| compound | space group | case | functional | result | measured |
|---|---|---|---|---|---|
| ferrous selenide | No. 129 | - | r2SCAN | density 5.02 g cm⁻³; atomisation energy per atom 4.01 eV/atom | density 6.7 g/cm³ (300 K), cohesive energy 707 kJ/mol (heats of formation) |
| RbGd2GaS5 | I4/mcm | - | r2SCAN+rVV10 | volume 22.6 Å³ per atom | - |
| RbLiHfF6 | No. 216 | - | r2SCAN | net magnetic moment μ 0.00 μ_B/atom | - |
| Rb2NaOsO6 | No. 42 | - | r2SCANh | computed electronic band gap 2.37 eV | - |
| Tl2ScS2Cl | No. 11 | - | r2SCAN | volume 26.1 Å³ per atom | - |
| Nd2CuZn | No. 225 | - | r2SCAN | density 7.26 g cm⁻³; formation energy ΔE_cp relative to the most competing phases 41 meV atom⁻¹; DOS at E_F 1.04 per eV per atom | - |
| LiMgSb | No. 186 | - | r2SCANh | volume 24.3 Å³ per atom | - |
| UNS | No. 129 | compare: unasked | PBEsol | volume V from the PBE functional revised for solids (PBEsol) 15.02 Å³ per atom; formation energy calculated with the PBEsol functional -1.540 eV/atom; PBEsol max. site moment 0.80 Bohr magnetons | - |
| cubic perovskite RbHgF3 | - | - | r2SCAN | density 6.09 g cm⁻³; formation energy ΔE_cp relative to the most competing phases 11 meV atom⁻¹; atomisation energy per atom 2.93 eV/atom | - |
| ZnFeO3 | R3 | - | HSE06 | E_g (HSE06) 0.88 eV | - |
| LaScHfO5 | No. 15 | - | PBE | net magnetic moment μ 0.00 μ_B/atom | - |
| ordered Hg0.5Zn0.5Te | No. 115 | - | PBE | density 6.57 g cm⁻³; formation energy ΔE_cp relative to the most competing phases 13 meV atom⁻¹; atomisation energy per atom 1.84 eV/atom; DOS at E_F 0.002 per eV per atom | - |
| Sr3Fe2O5Cl2 | No. 139 | - | r2SCAN | maximum local magnetic moment 3.59 Bohr magnetons; net magnetization 0.00 T; energy of the lowest non-ferromagnetic order relative to the ferromagnetic state -379 meV per magnetic atom | ordered moment 4.4 μB (for Fe, neutron powder diffraction at low temperature) |
| lithium aluminum disulfide | No. 166 | - | HSE06 | E_f -1.36 eV/atom | - |
| Ba2Hf3O8 | No. 119 | - | r2SCANh | E_f -3.67 eV/atom | - |
| SmIrBi | P-62m | - | r2SCAN | density 13.22 g cm⁻³; formation energy ΔE_cp relative to the most competing phases 116 meV atom⁻¹; DOS at E_F 0.56 per eV per atom | - |
| potassium monoxide | No. 141 | - | HSE06 | volume 29.3 Å³ per atom | K2O (Fm-3m): volume 22.22 Å³/atom (diffraction) |
| cesium chromium trichloride | No. 15 | - | r2SCAN | maximum local magnetic moment 3.39 Bohr magnetons; net magnetization 0.00 T; energy of the lowest non-ferromagnetic order relative to the ferromagnetic state -47 meV per magnetic atom | CsCrCl3 (phase not stated): ordered moment 3.2 μB (for Cr, neutron diffraction) |
| HSi2O3Br | No. 1 | - | rev-vdW-DF2, for its lowest face | surface energy 0.09 J m⁻² | - |
| Rb3Cu2Ti2Cl13 | No. 25 | gap: HSE06, wavelength: 589, thickness: 500 | r2SCAN+rVV10 with independent particles and HSE06's gap, at long wavelengths | static refractive index in the independent-particle approximation 2.20; IPA birefringence Δn(0) in the static limit 0.278 | - |
| CsCl-type cesium iodide | - | - | r2SCAN | density 4.40 g cm⁻³; atomisation energy per atom 2.75 eV/atom | density 4.51 g/cm³ (298 K, unactivated), cohesive energy 127 kcal/mol (eight-coordinate structure) |
| barium monoaluminate | No. 148 | - | r2SCAN | E_f -3.13 eV/atom | BaAl2O4 (P63): formation enthalpy -2326 kJ/mol |
| VMnSb2 | No. 164 | - | r2SCAN+rVV10 | maximum local magnetic moment 3.65 Bohr magnetons; net magnetization 0.11 T; spin polarization ratio at the Fermi energy (absolute value) 4 %; energy of the lowest non-ferromagnetic order relative to the ferromagnetic state -8 meV per magnetic atom | - |
| Pb2ZnTeO6 | No. 146 | - | HSE06 | computed smallest valence-to-conduction band separation at the same k-point 3.47 eV; density 8.93 g cm⁻³; formation energy ΔE_cp relative to the most competing phases 51 meV atom⁻¹ | - |